Computed values

Q: What does GGA-PBEsol give for BaGa2Se4 [Cccm]?
A: The average volume per atom is 28.1 Å3/atom.

Task: estimate the GGA-PBEsol result for pyrite-type silicon dioxide (external pressure of 6 GPa).
Answer: average volume per atom 7.2 Å3/atom
As measured, SiO2 (P3221) at ambient pressure has a volume of 12.55 Å³/atom (diffraction).

Q: What does r²SCAN give for Ti8CN [Fm-3m]?
A: The average volume per atom is 14.7 Å3/atom.

Q: What does N12 give for Zn4SSeTe2 [Cm] (uniaxially strained by +1.5% along [010])?
A: The average volume per atom is 24.6 Å3/atom.